Calculated properties

Task: estimate the WC result for ferroselite (iron diselenide) (under biaxial strain of -1% in the (010) plane).
Answer: volume per atom 16.1 A^3/atom
Experiment gives unstrained FeSe2 (Pnnm) a volume of 16.51 Å³/atom (148 K, diffraction).

Q: What does MACE-MPA-0 (machine-learned potential) give for BaZnCd2O4 (P4/mmm, tetragonal)?
A: The volume per atom is 15.6 A^3/atom.

Task: estimate the DFT (LDA) result for hexagonal vanadium diboride.
Answer: volume per atom 7.5 A^3/atom
As measured, it has a volume of 7.93 Å³/atom (295 K, diffraction).

Task: estimate the DFT (r2SCAN) result for rhombohedral FeF3 (R-3c).
Answer: volume per atom 12.5 A^3/atom
When it is measured, the volume is 12.98 Å³/atom (diffraction).

Task: estimate the DFT (r2SCAN) result for SnGe6Si (P3m1, trigonal).
Answer: volume per atom 23.9 A^3/atom

Task: estimate the DFT (PBEsol) result for CdCuO2 (P3m1).
Answer: volume per atom 13.5 A^3/atom

Q: What does PET-OMat-S (machine-learned potential) give for ZrNbTi2Si4 (Pmm2) (at 5 GPa)?
A: The volume per atom is 15.5 A^3/atom.

Q: What does PET-OMAD-S (machine-learned potential) give for In2AlP2Sb (P3m1, trigonal)?
A: The volume per atom is 26.3 A^3/atom.

Q: What does PET-MAD-S 1.6 (machine-learned potential) give for TiTaRu2 (P4/mmm, tetragonal) (under biaxial strain of +2% in the (110) plane)?
A: The volume per atom is 15.6 A^3/atom.

Task: estimate the DFT (PBEsol) result for GeSi3O8 (P312, trigonal).
Answer: volume per atom 16.2 A^3/atom

Q: What does DFT (LDA) give for Pb2OS (P-4m2, tetragonal)?
A: The volume per atom is 21.5 A^3/atom.

Task: estimate the DFT (PBEsol) result for Pb4SSe2Te (C2/m, monoclinic).
Answer: volume per atom 28.9 A^3/atom

Task: estimate the DFT (PBE) result for CdNiO2 (R-3m) (-1.2% biaxial strain in the (0001) plane).
Answer: volume per atom 11.2 A^3/atom

Q: What does DFT (PBEsol) give for GaAlPAs (R3m, rhombohedral)?
A: The volume per atom is 21.5 A^3/atom.

Task: estimate the GFN1-xTB (tight binding) result for GeSi2 (Cm) (-1% uniaxial strain along [100]).
Answer: volume per atom 22.7 A^3/atom

Q: What does DFT (PBE) give for W2AlN3 (Immm) (at 8 GPa)?
A: The volume per atom is 9.3 A^3/atom.

Q: What does DFT (PBEsol) give for manganese antimonide (MnSb) (Cmcm, orthorhombic)?
A: The volume per atom is 18.3 A^3/atom.
Experimentally, MnSb (P63/mmc) has a volume of 21.26 Å³/atom (diffraction).

Task: estimate the PET-OMAD-S (machine-learned potential) result for La2AlAs3 (P-6m2) (at 1 GPa).
Answer: volume per atom 25.1 A^3/atom

Q: What does PET-MAD-S 1.6 (machine-learned potential) give for NbMo (Cmmm)?
A: The volume per atom is 16.8 A^3/atom.

Task: estimate the MACE-MPA-0 (machine-learned potential) result for Nb3V3Sn2 (R32, rhombohedral) (under biaxial strain of +0.8% in the (0001) plane).
Answer: volume per atom 17.6 A^3/atom

Task: estimate the DFT (PBE) result for YScSb4 (Amm2, orthorhombic).
Answer: volume per atom 26.1 A^3/atom

Task: estimate the DFT (PBE) result for Ge3C (R3m, rhombohedral).
Answer: volume per atom 17.9 A^3/atom

Task: estimate the DFT (PBE) result for LaMnFeGe2 (I-4m2) (remark: doubtful).
Answer: volume per atom 18.1 A^3/atom

Q: What does SevenNet-l3i5 (machine-learned potential) give for PbSn2O3 (P21/m, monoclinic)?
A: The volume per atom is 19.9 A^3/atom.